Computed values

When InGa4As2P3 (R3m) is calculated with DD-r2SCANH, the theoretical E_g (direct) is 1.642 eV.
We ran HSE06 on rhombohedral LaBN₂ (R-3m, no. 166) (-2.25% biaxial strain in the (10-10) plane, other dimensions held) and found that its theoretical E_g (direct) is 4.263 eV.
When tetragonal K₅AgO₂Po (P4/mmm, no. 123) is calculated with DD-RSH-CAM, the theoretical E_g (direct) is 3.420 eV.
When cubic Cs₂SrCaI₆ (Fm-3m, no. 225) is calculated with HSE06, the theoretical E_g (direct) is 4.654 eV.
We ran HSE06 on tetragonal CsRbK₂S₂ (P4mm, no. 99) and found that its theoretical E_g (direct) is 3.105 eV.
When tetragonal LiTlS (P4/nmm, no. 129) is calculated with LDA, the theoretical E_g (direct) is 1.084 eV.
We ran evGW0@r2SCAN on LaAuSO2 (P21) (-3.6% biaxial strain in the (001) plane) and found that its theoretical E_g (direct) is 3.331 eV.
When rhombohedral trimagnesium dinitride (Mg₃N₂) (R-3c, no. 167) (+1% uniaxial strain along [0001]) is calculated with mBJ, the theoretical E_g (direct) is 2.489 eV. Experiment gives unstrained Mg3N2 (Ia-3) a band gap of 2.8 eV.
We ran PBEsol on ScSbS2 (P1) and found that its theoretical E_g (direct) is 0.996 eV.
We ran M05-2X on orthorhombic SiSn (Pnnm, no. 58) and found that its theoretical E_g (direct) is 2.589 eV.
When rhombohedral Cd₃Zn₂S₄Te (R3m, no. 160) is calculated with TM, the theoretical E_g (direct) is 0.421 eV.
We ran HSE06 on K2ScSbTe3S (Pm) (+1.2% uniaxial strain along [001]) and found that its theoretical E_g (direct) is 1.995 eV.
We ran evGW0@r2SCAN on rhombohedral MgSc₂ZrO₆ (R3, no. 146) and found that its theoretical E_g (direct) is 7.105 eV.
We ran LDA on orthorhombic Mg₅S₃SeTe (Imm2, no. 44) and found that its theoretical E_g (direct) is 1.865 eV.
When Mg2Cd2HgS5 (Imm2) is calculated with PBEsol, the theoretical E_g (direct) is 1.437 eV.
We ran DD-r2SCANH on Zn3Ga2Se6 (R3) (+1% uniaxial strain along [0001]) and found that its theoretical E_g (direct) is 2.610 eV.
We ran HSE06 on tetragonal Si₄C₃Ge (I-42m, no. 121) (+0.8% uniaxial strain along [001]) and found that its theoretical E_g (direct) is 0.877 eV.
When monoclinic Mo₄SeTe₇ (Cm, no. 8) is calculated with GW (G₀W₀@HSE06), the theoretical E_g (direct) is 1.420 eV.
When tetragonal BeZnGe₂N₄ (I-4, no. 82) is calculated with rSCAN, the theoretical E_g (direct) is 2.950 eV.
We ran r2SCANh on monoclinic In₃Ga₂P₄Sb (Cm, no. 8) (+2.25% shear strain between [100] and [010]) and found that its theoretical E_g (direct) is 1.327 eV, its ΔE vs. the undeformed cell is 1.209 meV/atom and its shear stress is 0.690 GPa.
When AlInGaBAs4 (Pm) (at 1.5 GPa) is calculated with DD-r2SCANH, the theoretical E_g (direct) is 1.092 eV.
We ran GLLB-SC on CaMgSe2 (R3m) and found that its theoretical E_g (direct) is 4.593 eV.
We ran LMBJ on orthorhombic InGaPAs (Pmm2, no. 25) and found that its theoretical E_g (direct) is 1.220 eV.
When 2H-carborundum is calculated with GW (G₀W₀@HSE06), the theoretical E_g (direct) is 5.464 eV. When SiC (cubic, F-43m) is measured, the smallest direct gap is 6.0 eV (300 K).
We ran r2SCAN+D3(BJ) on trigonal InGeSbS (P3m1, no. 156) and found that its theoretical E_g (direct) is 0.743 eV.
We ran HSE06 on Ba2ZnTe2F2 (P-4m2) (+3.38% shear strain between [001] and [100]) and found that its theoretical E_g (direct) is 2.397 eV.
When Li2SrTiO4 (I-42m) is calculated with HSE06, the theoretical E_g (direct) is 6.580 eV and the hole effective mass (harmonic mean over directions) is 2.742 m_0.
We ran r2SCAN0+SOC on orthorhombic Cd₂HgSnS₄ (Pmm2, no. 25) (on the lattice of Cd2HgZnS4) and found that its theoretical E_g (direct) is 2.498 eV.
When Al3B2P3As2 (R3m) (+1.5% biaxial strain in the (0001) plane, other dimensions held) is calculated with HSEsol, the theoretical E_g (direct) is 1.291 eV, the ΔE vs. the undeformed cell is 5.657 meV/atom and the mean in-plane stress (negative in compression) is 3.360 GPa.
We ran PBEsol on Ga3Al2N5 (I-4m2) (at 4 GPa) and found that its theoretical E_g (direct) is 2.586 eV. As measured, Al0.4Ga0.6N (alloy, wurtzite, P63mc) has a band gap of 4.22 eV (film, 295 K, optical transmission).
When monoclinic Rb₂ZrCl₂Br₄ (C2/m, no. 12) (+1% uniaxial strain along [010]) is calculated with HSE06, the theoretical E_g (direct) is 4.085 eV.
We ran HSE06+D3 on rhombohedral carbon oxysulfide (COS) (R3m, no. 160) (at 4.5 GPa) and found that its theoretical E_g (direct) is 5.667 eV.